First-principles data

At the r2SCAN level, B₂N₂Ti₃ (R3̄m) shows a density ρ of 5.05 g/cc, an E_hull (compound itself excluded from the hull) of 21 meV/atom, an atomisation energy per atom of 6.71 eV atom⁻¹ and a total DOS at the Fermi energy of 0.25 per eV per atom.
At the r2SCAN level, PbSb2O6-type SrSb2O6 (P-31m) shows a computed band gap of 3.73 eV. As measured, SrSb2O6 (P-31m) has a band gap of 5.0 eV (powder, optical).
At the r2SCAN level, Mg3In3Ge2 (P63/mcm) shows an enthalpy of formation of 0.00 eV atom⁻¹.
According to r²SCAN+rVV10, the (111) facet of HgSn₈ (Pmm2) (remark: may be polar) has a surface energy of 0.64 J/m2.